RbCdBiBr3Cl3 (P1) was studied in PET-OMAD-S (machine-learned potential) (remark: without LO-TO splitting), where its top zone-centre optical mode equals 223 cm^-1.

TiRhCu4 (F-43m) was studied in DFT-PBEsol (remark: without LO-TO splitting), where its top zone-centre optical mode equals 402 cm^-1.

Within PET-OMat-S (machine-learned potential), ordered Cd0.25Hg0.25Zn0.5Te (Cm) (uniaxial [100] strain of -1%) (remark: without LO-TO splitting) is found to have a top zone-centre optical mode of 169 cm^-1.

Within DFT-PBEsol, ScSbSe (I4/mmm) (keeping the ScAsSe lattice) (remark: without LO-TO splitting) is found to have a top zone-centre optical mode of 255 cm^-1.

ordered HfS1.5Se0.5 (Pm) (-0.75% biaxial strain parallel to (100)) was studied in r2SCAN+D3(BJ) (remark: without LO-TO splitting), where its top zone-centre optical mode equals 330 cm^-1.

Ta2MoSi6 (C222) was studied in PET-OMAD-S (machine-learned potential) (remark: without LO-TO splitting), where its top zone-centre optical mode equals 411 cm^-1.

RbBe4As3 (P4/mmm) was studied in GAM (remark: without LO-TO splitting), where its top zone-centre optical mode equals 548 cm^-1.

Within DFT-PBEsol, Ca2HgF6 (Immm) (-2.4% biaxial strain parallel to (001)) (remark: without LO-TO splitting) is found to have a top zone-centre optical mode of 384 cm^-1.

Within DFT-r2SCAN, WCo3Al2 (P4/mmm) (+0.75% biaxial strain parallel to (001)) (remark: without LO-TO splitting) is found to have a top zone-centre optical mode of 404 cm^-1.

Within PET-OMAD-S (machine-learned potential), Pt2CoAl3 (P4/mmm) (+1.5% [110] uniaxial strain, lateral dimensions fixed) (remark: without LO-TO splitting) is found to have a top zone-centre optical mode of 337 cm^-1.

Within PET-OMAD-S (machine-learned potential), Ti2N2O (Cmc2_1) (remark: without LO-TO splitting) is found to have a top zone-centre optical mode of 854 cm^-1.

Within DFT-HSE06, SrPtO3 (Imma) (-1% biaxial strain parallel to (100)) (remark: without LO-TO splitting) is found to have a top zone-centre optical mode of 720 cm^-1.

Within DFT-PBEsol, PtCu3 (Cmmm) (remark: without LO-TO splitting) is found to have a top zone-centre optical mode of 262 cm^-1.

Within PET-OMAD-S (machine-learned potential), ordered Mg0.25Zn0.75Se0.75Te0.25 (P3m1) (remark: without LO-TO splitting) is found to have a top zone-centre optical mode of 299 cm^-1.

Within DFT-r2SCAN, NbRuSi (P-6m2) (+3% biaxial strain parallel to (10-10)) (remark: without LO-TO splitting) is found to have a top zone-centre optical mode of 374 cm^-1.

Within rVV10, Hf2TiS5Se (Cm) (remark: without LO-TO splitting) is found to have a top zone-centre optical mode of 326 cm^-1.

SrPt2Ag3 (P6/mmm) was studied in DFT-r2SCAN (remark: without LO-TO splitting), where its top zone-centre optical mode equals 225 cm^-1.

Within DFT-PBEsol, SrAlGaSe4 (Ama2) (keeping the BaAlGaSe4 lattice) (remark: without LO-TO splitting) is found to have a top zone-centre optical mode of 378 cm^-1.

Measurements on unstrained TaP (non-centrosymmetric body-centred tetragonal (NbAs type), I41md) find a highest zone-centre phonon of 410.9 cm⁻¹ (single crystal, 300 K, polarized micro-Raman). tantalum monophosphide (I4_1md) (uniaxial [110] strain of -0.8%) was studied in DFT-r2SCAN (remark: without LO-TO splitting), where its top zone-centre optical mode equals 412 cm^-1.

WInO4 (P2_1/c) (uniaxial [100] strain of -3.6%) was studied in DFT-PBEsol (remark: without LO-TO splitting), where its top zone-centre optical mode equals 768 cm^-1.

Within DFT-PBEsol, La3AlS (Pm-3m) (remark: without LO-TO splitting) is found to have a top zone-centre optical mode of 372 cm^-1.

Within DFT-PBEsol, NbCoSi (F-43m) (remark: without LO-TO splitting) is found to have a top zone-centre optical mode of 341 cm^-1.

Within DFT-HSE06, Ti2NbAu (P4/mmm) (keeping the Zr2NbAu lattice) (remark: doubtful; without LO-TO splitting) is found to have a top zone-centre optical mode of 214 cm^-1.

Within DFT-HSE06, Pt3Zn2Sb (P-3m1) (remark: doubtful: it relaxed to a cell whose proportions differ from the given one's by over 8%; without LO-TO splitting) is found to have a top zone-centre optical mode of 179 cm^-1.